When wolframite-type magnesium wolframate (space group P2/c, No. 13) is calculated with SCAN (remark: without LO-TO splitting), the highest optical phonon frequency at Γ is 934 cm-1. When MgWO4 (P2/c) is measured, the highest zone-centre phonon is 916.8 cm⁻¹ (wolframite, highest Raman-active mode (Ag); infrared modes not listed, Raman spectroscopy).
We ran r2SCANh on C16 Zr2Ni (space group I4/mcm) and found that its cell length a is 6.435 Å and its length of lattice vector c is 5.299 Å. When Zr2Ni (I4/mcm) is measured, a = 6.509, c = 5.259 Å (303 K, powder XRD).
We ran vdW-DF2 on Ca4LaO(BO3)3 (space group Cm) and found that its bulk modulus B0 is 92 GPa.
We ran rVV10 on cobalt(II) chromite spinel and found that its cell length a is 8.381 Å. Experiment gives CoCr2O4 (Fd-3m) a = 8.34 Å (H1_1 (spinel type), diffraction).
We ran RPBE on β-sodium disulphide and found that its cell length a is 4.599 Å and its length of lattice vector c is 10.586 Å. Experimentally, it has a = 4.494, c = 10.228 Å (β, Li2O2 type, X-ray diffraction).
We ran revPBE+D3 on yttrium platinum antimonide (space group F-43m, No. 216) and found that its calculated smallest direct gap is 0.52 eV. As measured, YPtSb (F-43m) has a band gap of 0.16 eV (high-temperature resistivity).
We ran B3LYP on cubic strontium titanium trioxide (space group Pm-3m, No. 221) (remark: of the electrons alone, at long wavelengths) and found that its real part of the refractive index is 2.27 and its birefringence is 0.000. Experimentally, it has a refractive index of 2.49. Experimentally, SrTiO3 (phase not stated) has a size of the birefringence of 0.0024 (single crystal, fully 18O-substituted, approximate low-temperature maximum, under 1.40 kV/cm along [110], rotating analyzer).
When C14 Laves phase NbFe2 (space group P63/mmc) is calculated with vdW-DF2, the net spin moment is 0.34 μ_B/atom.